Simulation summary

## AgCuIn [Imma]
GGA-PBEsol results
average volume per atom: 16.9 Å3/atom

## TiIrRu₂Si₄ [Pm, monoclinic]
GGA-PBEsol results
average volume per atom: 13.5 Å3/atom

## Hg₃SeTe₂ [C222, orthorhombic]
GGA-PBE results
average volume per atom: 31.0 Å3/atom

## In₄As₃Sb [Cm, monoclinic]
GGA-PBEsol results
average volume per atom: 29.8 Å3/atom

## Li3SrScTe4 [P-43m]
LDA results
average volume per atom: 32.0 Å3/atom

## MgInB2C2 [Pmm2]
PET-OMat-S (machine-learned potential) results
average volume per atom: 12.0 Å3/atom

## PdNiGeSi [Pm, monoclinic], 3 GPa
MACE-MPA-0 (machine-learned potential) results
average volume per atom: 13.9 Å3/atom

## Mo₃ZrS₈ [P6̄m2, hexagonal]
r2SCAN+D3(BJ) results
average volume per atom: 18.9 Å3/atom

## HfGe₂Si₃N₈ [Pm, monoclinic]
GGA-PBEsol results
average volume per atom: 12.0 Å3/atom

## W₂MoReTe₈ [Pm, monoclinic], +0.8% biaxial strain parallel to (001)
PBE+D3(BJ) results
average volume per atom: 24.7 Å3/atom

## AlNb [P4/mmm, tetragonal]
PET-OMat-S (machine-learned potential) results
average volume per atom: 17.0 Å3/atom

## Co3Pd [C2/m], -1.5% biaxial strain in the (001) plane
MEAM (force field) results
average volume per atom: 12.0 Å3/atom

## B2 CoAl [Pm3̄m, cubic]
LAK results
average volume per atom: 11.5 Å3/atom

## tetragonal YOCl [P4/nmm, tetragonal]
r²SCAN results
average volume per atom: 16.9 Å3/atom
experiment: volume 16.75 Å³/atom (diffraction)

## CrMnO₄ [P2₁/m, monoclinic], +1.6% [001] uniaxial strain
MACE-MPA-0 (machine-learned potential) results
average volume per atom: 10.6 Å3/atom
experiment: unstrained CrMnO4 (Cmcm): volume 12.84 Å³/atom (298 K, diffraction)

## NaLiMn₂Te₄ [Pm, monoclinic]
MACE-MPA-0 (machine-learned potential) results
average volume per atom: 30.1 Å3/atom

## ZnCdGaSc₃O₈ [R3m, rhombohedral]
r2SCAN+D3(BJ) results
average volume per atom: 11.9 Å3/atom

## ScInN₂ [P4/mmm, tetragonal]
GGA-PBE results
average volume per atom: 12.3 Å3/atom

## Cu₂SiO₃ [Cmc2₁, orthorhombic]
GGA-PBEsol results
average volume per atom: 11.7 Å3/atom

## Pt₂Pd [P3̄m1, trigonal]
SevenNet-l3i5 (machine-learned potential) results
average volume per atom: 15.6 Å3/atom

## WMo₃Te₈ [Imm2, orthorhombic], 4.5 GPa
r2SCAN+rVV10 results
average volume per atom: 23.6 Å3/atom

## Au₇Ag [Pmmm, orthorhombic]
GGA-PBE results
average volume per atom: 17.8 Å3/atom

## Mo₂IrCo [P3m1, trigonal], +1% biaxial strain parallel to (0001)
PET-OMat-S (machine-learned potential) results
average volume per atom: 14.5 Å3/atom

## Rb₂LiBiCl₆ [P4/mmm, tetragonal]
PET-OMat-S (machine-learned potential) results
average volume per atom: 32.4 Å3/atom

## W
GGA-PBE results
average volume per atom: 16.1 Å3/atom
experiment: volume 15.85 Å³/atom (diffraction)

## Sr₂NbSnO₆ [P4/mmm, tetragonal], 12 GPa
GGA-PBE results
average volume per atom: 13.0 Å3/atom

## Na₂Bi₂S₃Te [Cm, monoclinic]
GGA-PBE results
average volume per atom: 26.7 Å3/atom

## Ti₄NbN₅ [R3̄m, rhombohedral]
r²SCAN results
average volume per atom: 9.7 Å3/atom

## alpha-MnS [Fm3̄m, cubic]
r²SCAN results
remark: not the ground state
average volume per atom: 17.9 Å3/atom
experiment: volume 17.82 Å³/atom (diffraction)

## Mo₃Co₃Ge₂Si [P6̄, hexagonal]
PET-OMat-S (machine-learned potential) results
average volume per atom: 13.2 Å3/atom

## HgZnO₂ [Cmmm, orthorhombic], +1.2% [100] uniaxial strain
LDA results
average volume per atom: 14.7 Å3/atom

## InGa₃Al₂N₆ [Cm, monoclinic], -2% [100] uniaxial strain
GGA-PBEsol results
average volume per atom: 11.6 Å3/atom